DFT results

r2SCANh predicts that monoclinic Ca2Nb2O7 (calcium pyroniobate) [Cc, No. 9] has a volume per atom of 12.9 Å3/atom. Measurements on Ca2Nb2O7 (Pna21) find a volume of 12.72 Å³/atom (diffraction).

DFT-r2SCAN gives cubic EuPd3Se4 [Pm-3n, No. 223] a volume per atom of 21.8 Å3/atom.

DFT-r2SCAN gives BaO3 [Aea2] a volume per atom of 16.8 Å3/atom.

DFT-r2SCAN predicts that monoclinic GaP (gallium monophosphide) [Cm, No. 8] has a volume per atom of 21.0 Å3/atom. Experimentally, GaP (F-43m) has a volume of 20.24 Å³/atom (diffraction).

DFT-r2SCAN predicts that orthorhombic CuBe2BS4 [Pmc2_1, No. 26] has a volume per atom of 14.3 Å3/atom.

DFT-r2SCAN gives orthorhombic Mo2RuAl4B2 [Pmmm, No. 47] a volume per atom of 12.3 Å3/atom.

r2SCAN+U gives cubic Ni6CrO8 [Fm-3m, No. 225] a volume per atom of 9.7 Å3/atom.

r2SCAN+rVV10 gives B4O3N2 [P1] a volume per atom of 9.3 Å3/atom.